First-principles data

| Compound | Symmetry | System | Theory | Remark | Theoretical band gap [eV] | experimental value |
|---|---|---|---|---|---|---|
| Ga2Al2PAs3 | #115 | -1% equibiaxial strain in (001) | HSE06@PBE | - | 1.8 | - |
| Pt3Ni3Sn2 | #115 | -2.4% strain applied along the [110] axis | vdW-DF-cx | - | 0.0 | - |
| PtZrTiS6 | - | sheet, +1.5% biaxial strain in its plane | DFT-PBE | - | 1.0 | - |
| ordered Ge0.125Si0.875C | #156 | sheared by +1.5% between the [1-100] and [0001] axes | HSE06@PBE | - | 2.9 | - |
| Ge3In2O6 | I4/mmm | - | DFT-PBE | - | 0.8 | - |
| monoclinic sodium hydroxide | - | -1.5% strain applied along the [010] axis | DFT-HSE06 | - | 4.8 | - |
| silicon dioxide | #136 | same cell size and shape as GeO2 | DFT-PBE | - | 2.6 | unstrained SiO2 (phase not stated): band gap = 9.0 eV (indirect) |
| Lu2Ni3Si5 | Ibam | +2% uniaxial strain along [010] | RPBE | - | 0.0 | - |
| PdSnSb2 | #160 | - | DFT-PBEsol | - | 0.0 | - |
| ordered ZnSe0.5Te0.5 | #156 | - | DFT-PBEsol | - | 0.4 | ZnSe0.5Te0.5 (alloy, F-43m): band gap = 2.12 eV |
| cristobalite-type germania | #92 | - | optB88-vdW | - | 3.0 | GeO2 (rutile, P42/mnm): band gap = 4.6 eV (single crystal, spectroscopic ellipsometry) |
| ordered Mg0.5Zn0.5O | #166 | +2.4% strain applied along the [0001] axis | PBE0@PBE | - | 4.7 | Mg0.5Zn0.5O (alloy, P63mc): band gap = 4.5 eV (film) |
| 2H-tungsten telluride | #194 | - | HSE06@PBE | - | 1.2 | WTe2 (Pmn21): band gap = 0.07 eV (nanostructure, 1 layer, micro-focus laser ARPES at 30-40 K) |
| SrCaZrTiO6 | #112 | - | DFT-PBEsol | - | 2.9 | - |
| InSc3O6 | #8 | +1.2% equibiaxial strain in (010) | r²SCAN+rVV10 | - | 3.9 | - |
| Ba2Ag2CSe | #187 | at 0.5 GPa | TPSS | - | 0.0 | - |
| NbCoTe2 | - | free-standing 2D crystal | DFT-PBE | - | 0.0 | - |
| talmessite (Ca2MgH4As2O10) | - | - | DFT-PBEsol | - | 3.9 | - |
| ScNbO4 | P21 | on the lattice of YNbO4 | DFT-PBE | - | 2.7 | unstrained ScNbO4 (monoclinic wolframite-type, P2/c): band gap = 4.8 eV (powder, UV-vis diffuse reflectance) |
| Cd2HfTiO6 | #146 | - | DFT-PBE | - | 2.2 | - |
| h-BN-type magnesia | - | - | DFT-PBEsol | - | 3.3 | MgO (NaCl type, Fm-3m): band gap = 8.0 eV |
| Cs2BiSbO4 | #5 | - | DFT-HSE06 | - | 3.3 | - |
| ordered In0.875Al0.125N | #6 | +1% biaxial strain parallel to (001), zero out-of-plane strain | DFT-PBE | - | 0.0 | - |
| Ti3V2CN4 | #166 | uniaxial [11-20] strain of +2.4%, laterally clamped | DFT-PBEsol | - | 0.0 | - |
| CdZnSeTe | #156 | -1.5% strain applied along the [1-100] axis | r²SCAN+rVV10 | - | 1.0 | - |
| defect chalcopyrite zinc indium selenide | - | - | GLLB-SC | - | 2.0 | band gap = 1.82 eV (defect chalcopyrite, 298 K) |
| AgAu2Sn | #216 | - | DFT (LDA) | - | 0.0 | - |
| In3Al | P4/mmm | - | WC | - | 0.0 | - |
| HfSSe | - | sheet | DFT-PBEsol | - | 0.7 | - |
| LiTi3S6 | #164 | +1% equibiaxial strain in (0001) | GFN1-xTB (tight binding) | doubtful: it relaxed to a cell whose proportions differ from the given one's by over 8% | 0.0 | - |
| HfNbS4 | - | free-standing 2D crystal, uniaxially strained by +2.4% along a shortest lattice vector, transverse dimensions unchanged | DFT-PBE | - | 0.0 | - |
| MoSTe | #160 | - | DFT (LDA) | - | 0.3 | - |